DFT results

Formula, Symmetry, Theory, Result, measured
blue gold (AuIn2), -, the relaxation of a second structure type (r²SCAN), calculated Kohn–Sham gap of the rutile phase 0.00 eV, -
4H-BaRuO3, -, DFT-r2SCAN, ρ 6.96 g/cm³; energy relative to the most stable decomposition products -29 meV per atom; crystal binding energy relative to isolated atoms 5.40 eV atom⁻¹; electronic density of states at the Fermi level N(E_F) 0.33 per eV per atom, -
Bi5V2O12, C2, r²SCAN+U, E_f -1.7 eV atom⁻¹, -
Ba2AuBi, Fm-3m, DFT-HSE06, calculated lowest direct bandgap 1.18 eV, -
γ-Mg2GeO4, -, r²SCANh, mean atomic volume 10 A^3/atom, volume 10.01 Å³/atom (diffraction)
Cu3Ga3Te4Se2, C2, r²SCAN+rVV10, E_f -0.4 eV atom⁻¹, -
Ru4Ir5, I4/mmm, DFT-r2SCAN, ρ 18.14 g/cm³; energy relative to the most stable decomposition products 27 meV per atom; crystal binding energy relative to isolated atoms 6.78 eV atom⁻¹; electronic density of states at the Fermi level N(E_F) 0.87 per eV per atom, -
ZrP2O7, Pnnm, DFT-HSE06, E_f -2.8 eV atom⁻¹, -